First-principles data

| crystal | symmetry | system | expt. | method | remark | result |
|---|---|---|---|---|---|---|
| LiSc₂O₃ | I4/mmm | - | - | DFT-r2SCAN | - | E_form -3.18 eV per atom |
| HfN | P6₃/mmc | - | HfN (Fm-3m): density = 13.7 g/cm³; HfN (NaCl type, Fm-3m): cohesive energy = 8.03 eV per atom | DFT-r2SCAN | - | calculated density 13.77 g/cm3; energy relative to competing phases 32 meV atom⁻¹; cohesive energy per atom 7.46 eV per atom; Fermi-level density of states 0.27 per eV per atom |
| RhSiSe | Pbca | - | - | DFT-HSE06 | - | theoretical band gap 1.20 eV |
| CoIr2S4 | Fd-3m | - | - | r²SCAN+rVV10 | - | mean atomic volume 17.0 Å^3/atom |
| Er₂Ni₂Si₃ | Cmcm | - | - | anisotropic Eliashberg theory in r²SCAN | - | superconducting transition temperature from anisotropic Eliashberg theory with the r2SCAN functional 0.2 K |
| La₃Ti₂Ge₄N₁₁ | P4bm | - | - | r²SCAN, on the structure from HSE06, of the electrons alone, at long wavelengths | - | refractive index from the r2SCAN meta-GGA 2.452; r2SCAN birefringence 0.093 |
| In2GaC | P21/c | - | - | DFT-r2SCAN | - | spin polarization of the current (negative for minority spin) 0.00 %; maximum plasma frequency over all directions 6.59 eV; ρλ figure of merit 18.1 10⁻¹⁶ Ω m²; resistivity–mean free path product along the most favorable axis 11.3 10⁻¹⁶ Ω m²; √⟨v_F²⟩ 8.76 10⁵ m/s; plasma frequency for light polarized along b 6.31 eV |
| Cu₃CoRh₂O₆ | P3̄m1 | - | - | r²SCAN+U | - | net magnetization 0.00 μB per atom |
| Mn₃PtO₆ | Cmmm | - | - | r²SCAN+U | - | mean atomic volume 10.6 Å^3/atom |
| LiSr₂ScB₄O₁₀ | P2₁/c | - | - | DFT-r2SCAN | - | E_form -3.01 eV per atom |
| Na₃BiSe₃ | Pnma | - | - | r²SCAN+rVV10 | - | bulk modulus 22 GPa |
| Ti3O4F4 | C222 | - | - | r²SCAN+U | - | calculated density 3.48 g/cm3; energy relative to competing phases 117 meV atom⁻¹ |
| ErHgTl | P6₃mc | - | - | DFT-r2SCAN | - | bulk modulus 69 GPa |
| W3O8 | Cmmm | (021) surface | - | r²SCAN+U | - | surface formation energy 0.60 J m⁻² |
| (0001) HgPoS₂ surface | R3̄m | - | - | r²SCAN+rVV10 | - | surface formation energy 0.19 J m⁻² |
| Mn₂NH | R3̄m | - | - | DFT-r2SCAN | - | E_form -0.31 eV per atom |
| NiCrTiS₄ | Imma | - | - | DFT-r2SCAN | - | 1/α at 30.4 nm (TDDFT) 35.1 nm; 1/α at 58.4 nm (TDDFT) 10.6 nm; reflectivity at 30.4 nm (TDDFT) 0.15 %; reflectivity at 58.4 nm (TDDFT) 19.7 % |
| ZnInSbTe | Pca2₁ | temperature: 600, bands: hse06, carriers: holes, doping: 19 | - | phonons at Γ and the response to a field (r²SCAN) | - | relative permittivity ε_r (static, AMSET input) 12.9; effective PO phonon energy ħω_PO 22 meV |
| Ni₃Ga₂Ge | P6̄m2 | spin-orbit: if heavy | - | phonons alone in r²SCAN, at 300 K | - | phonon-limited electrical resistivity at 300 K (r2SCAN, including any spin-orbit correction) 9.67 μΩ-cm; electron mean free path λ at 300 K (r2SCAN, with any SOC correction) 12.0 nm |
| LaMg2NbN4 | Pnma | - | - | Boltzmann equation in r²SCAN | - | fraction of the phonon thermal conductivity carried by interband tunneling at 300 K (r2SCAN BTE) 5.89 %; max/min LTC anisotropy at 300 K (DFT-r2SCAN + BTE) 2.42; smallest principal value of the lattice thermal conductivity tensor at 300 K from the Boltzmann transport equation with r²SCAN 2.97 W/(m·K); average frequency-normalised phonon broadening at 300 K at the r2SCAN level 1.5 %; mean κ_lat at T = 300 K obtained by solving the phonon Boltzmann equation with r2SCAN force constants 5.19 W/(m·K) |
| KCr7O12 | R-3 | - | - | DFT-r2SCAN | the magnetic order is undecided | net magnetization 0.95 μB per atom |
| ErYSe₂ | P4/mmm | spin-orbit: if heavy | - | DFT-r2SCAN | - | phonon-limited resistivity at 300 K along the most conductive direction (r2SCAN, with any spin-orbit correction) 38.97 μΩ-cm; resistivity anisotropy ρ_max/ρ_min (r2SCAN, with any spin-orbit correction) 1.00; phonon-limited resistivity at 77 K from the Ziman formula (r2SCAN, including any spin-orbit correction) 8.64 μΩ-cm; r2SCAN phonon-limited temperature coefficient of resistivity α at 300 K with any correction for spin-orbit coupling 0.341 % per K; electron Drude lifetime τ_D at T = 300 K from r2SCAN, with spin–orbit correction if any 2.9 fs; plasma frequency ω_p (r²SCAN, with any spin-orbit correction) 6.59 eV |
| Hf₂B₂N | P6̄m2 | - | - | DFT-r2SCAN | - | calculated density 12.32 g/cm3; energy relative to competing phases 10 meV atom⁻¹; cohesive energy per atom 7.38 eV per atom; Fermi-level density of states 0.14 per eV per atom |
| TlLuTe₂ | R3̄m | - | - | r²SCAN+rVV10 | - | mean atomic volume 33.2 Å^3/atom |
| Sr₃Ge₂P₂ | P2₁/m | - | - | r²SCAN+rVV10 | - | mean atomic volume 29.8 Å^3/atom |
| (102) Zn₂AuInTe₄ surface | I4̄2m | - | - | DFT-r2SCAN | - | surface formation energy 0.26 J m⁻² |
| Ba₄Y₃AgAl₄O₁₅ | Cmc2₁ | - | - | DFT-HSE06 | - | theoretical band gap 4.11 eV |
| (110) ordered In₀.₅Al₀.₅Sb surface | I4̄2d | - | - | r²SCAN+rVV10 | - | surface formation energy 0.64 J m⁻² |
| Li₈Mg₄Hg₃CdP₈ | P4̄ | - | - | DFT-r2SCAN | - | shear modulus of elasticity 41 GPa; modulus of elasticity in tension 100 GPa |
| Hf4GeSe9 | R-3m | (0001) surface | - | r²SCAN+rVV10 | - | E_vac − E_VBM 5.81 eV |
| LaCuSe₂ | P3m1 | - | LaCuSe2 (P21/c): volume = 23.06 Å³/atom (diffraction) | DFT-r2SCAN | - | mean atomic volume 25.6 Å^3/atom |
| (101̄3) CoNi₂Si₆ surface | P3̄m1 | spin-unpolarized | - | DFT-r2SCAN | - | surface formation energy 1.55 J m⁻² |